Simulation summary

AgO2Sc (P63/mmc), under 4 GPa pressure by DFT (r2SCAN) => a-axis length 3.175 Å, lattice parameter c 12.35 Å, crystallographic density D_x 5.693 g/cm3, mean nearest-neighbour (NN) spacing 2.068 Å, shortest bond length from Ag to its first coordination sphere 2.056 Å, distance from Ag to its farthest first-shell neighbor 2.056 Å
FeMn2Ti3 (P4/mmm), biaxially strained by -1.5% in the (001) plane by LDA (VWN) => D(E) averaged from about 0.2 eV below to about 0.2 eV above E_F 0.870 states/eV per atom, highest spin magnetic moment among all atomic sites 0.000 μ_B
GeS4Sn (I-4), biaxially strained by +4.5% in the (100) plane by HSE06+BSE => electron–hole binding energy of the lowest direct excitonic state 0.466 eV, excitation energy of the lowest-lying bright excitonic state 2.843 eV, n_BSE(589 nm) 2.577
CaPdF6 (Fm-3m), +2% biaxial strain in the (111) plane by vdW-DF-cx => volume 18.2 A^3/atom; vs observed: unstrained CaPdF6 (R-3): volume = 14.18 Å³/atom (diffraction)
TlMgInCl6 (P312) by DFT-PBEsol => c13 14.79 GPa, c33 19.99 GPa, c44 8.55 GPa, Poisson's ratio (Hill) 0.323, polycrystalline longitudinal sound velocity 2.977 km/s, polycrystalline transverse sound velocity 1.522 km/s
LiZrSe2 (P-3m1) by rSCAN => calculated bandgap energy 0.00 eV
O8Se3Te (Ama2) by rVV10 => formation enthalpy -0.84 eV per atom
AsIn4N2Sb (Pmm2) by hybrid DFT (HSE06) => D(E) averaged from about 0.2 eV below to about 0.2 eV above E_F 0.103 states/eV per atom, polycrystalline shear modulus in the Voigt-Reuss-Hill approximation 29.33 GPa, Young's modulus (Voigt–Reuss–Hill average) 78.40 GPa, Poisson's ratio (Hill) 0.336, empirical-model Hv 4.430 GPa, polycrystalline longitudinal sound velocity 4.332 km/s